Simulation summary

r²SCAN+rVV10 predicts that the (20-23) surface of Sc3TaN4 (P63/mmc) has a surface energy per unit area of 2.8 J/m².
the study of a defect (r²SCAN+rVV10, against HSE06's band edges) predicts that Brᵢ in Sn₂Zn₂SbP₃ (C2) has an E_f(defect) at E_F = (E_V + E_C)/2 for the most favorable chemical potentials of 3.31 eV and a formation energy of the interstitial with the Fermi level at midgap, referenced to the pure element of 1.95 eV.
r2SCAN meta-GGA gives neutral v_O in double perovskite IrMgLa₂O₆ (oxygen chemical potential at its upper limit) an E_form of 4.2 eV.
HSE06 hybrid DFT predicts that AlCd₂BiO₆ (P2₁/c) has a computed bandgap of 2.1 eV.
r2SCAN meta-GGA gives Mn3FeSi4 (R3) a maximum local magnetic moment of 2.11 Bohr magnetons, a magnetization of 0.91 T, an abs(P(E_F)) of 53 % and a min(E_non-FM) − E_FM of 55 meV per magnetic atom.
HSEsol predicts that Zn₇PbTl₂₄Cl₄₀ (I4̄m2) has a formation enthalpy of -1.1 eV per atom.
r2SCAN meta-GGA predicts that ScCu17Ag (R3m) has a shear modulus of 47 GPa and an elastic modulus of 126 GPa.
r2SCAN meta-GGA predicts that interstitial Si in Ti3Ni7 (C2/m) has a change in cell volume induced by one extra silicon atom of 17.7 Å^3 and a net cell magnetic moment change ΔM for one added Si atom of 0.00 Bohr magnetons.
r²SCAN+rVV10 gives ScTe₂ (Immm) a B_0 of 55 GPa.
r2SCAN meta-GGA predicts that In₇Ir₂La (I4/mmm) has a mean energy for a set of vacant lattice sites of 1.20 eV.
r2SCAN meta-GGA gives Ga₃Nb₅B (P6₃/mcm) a total magnetic moment per atom of 0.0 μB/atom.
r2SCAN meta-GGA predicts that Al₁₆Ge₆O₄₀BAs (Pm) (non-spin-polarized) has a formation enthalpy of -2.7 eV per atom.
r²SCAN+rVV10 predicts that the LuB₄(201) surface (P4/mbm) has a surface energy per unit area of 2.3 J/m².
HSE06 hybrid DFT predicts that Ti₄ZrSr₅O₁₅ (R3̄m) has a computed bandgap of 3.5 eV. As measured, SrTi0.8Zr0.2O3 (alloy, Pm-3m) has a band gap of 3.19 eV (nanostructure, UV-visible absorption onset).
r2SCAN meta-GGA predicts that Ti₂ZrC₃ (P3̄m1) has a shear modulus of 178 GPa and an elastic modulus of 431 GPa.
r²SCAN+rVV10 predicts that AlZn₃Zr₂ (R3̄m) has a crystal density of 6.75 g/cm³, an energy relative to competing phases of 1 meV atom⁻¹, a cohesive energy per atom of 3.91 eV per atom and a DOS at the Fermi level of 0.43 per eV per atom.
r²SCAN+rVV10 gives zinc-blende MnTe a crystal density of 4.91 g/cm³ and a cohesive energy per atom of 3.52 eV per atom. As measured, MnTe (P63/mmc) has a cohesive energy of 585 kJ/mol (heats of formation). As measured, MnTe (α, NiAs type, P63/mmc) has a density of 6.14 g/cm³ (from older lattice constants, X-ray lattice constants).
r²SCAN+rVV10 gives Na2GeSe3 (P21/c) a formation enthalpy of -0.9 eV per atom.
r²SCAN+U predicts that infinite-layer SrCuO2 (P4/mmm) has an atomic volume of 13 A^3/atom.
r2SCAN meta-GGA predicts that the Mn₁₂Lu₂P₇(123̄0) surface (P6̄) has a surface energy per unit area of 1.7 J/m².
r2SCAN meta-GGA predicts that the (102) surface of Pd2AgAl (P4/mmm) has a vacuum work function of 4.7 eV.
r2SCAN meta-GGA gives the (101) surface of Cd2Si2AsP3 (C2) a surface energy per unit area of 0.8 J/m².
optB86b-vdW gives hexagonal Y2O2S (P-3m1) an atomic volume of 16 A^3/atom.
r2SCAN meta-GGA gives Ni₁₂FeTi₃ (P6̄m2) a mean energy for a set of vacant lattice sites of 1.88 eV.
derived from r²SCAN, and from the RPA on the lowest face (on RPBE's orbitals, with r²SCAN's relaxation) predicts that D022 Al₃Ti (I4/mmm) has a Gb/γ_s with b the interatomic spacing and γ_s from the RPA of 14.7.
r2SCAN meta-GGA gives the InCu₅Y₁₂(101) surface (Immm) a surface energy per unit area of 1.1 J/m².
r²SCAN, against HSE06's band edges gives Feᵢ in Ge₃SiO₈ (P3₂21) a donor level below the CBM of 1.67 eV, an acceptor level position above E_v of 4.98 eV and a deepest defect transition level, from the nearer of the VBM and CBM of 1.98 eV.
r2SCAN meta-GGA gives the ZnZr₄O₂(001) surface (Cmcm) a vacuum work function of 3.1 eV.
r²SCAN+rVV10 gives the (001) surface of Tl3PbBi (C2/m) a vacuum work function of 3.7 eV.
r2SCAN meta-GGA predicts that Al₂CdO₄ (R3m) (non-spin-polarized) has a formation enthalpy of -2.6 eV per atom. As measured, Al2CdO4 (cubic) has a formation enthalpy of -1916.9 kJ/mol (298 K).
HSE06 hybrid DFT gives Sc₄Y₃LaO₁₂ (Pm) an electronic dielectric constant of 4.13, a lowest optical phonon frequency at Γ of 97 1/cm and a highest zone-centre vibrational frequency including the LO shift of 705 1/cm.
DFT-LDA gives the (001) surface of Y2Ir2Al (Immm) a surface energy per unit area of 1.4 J/m².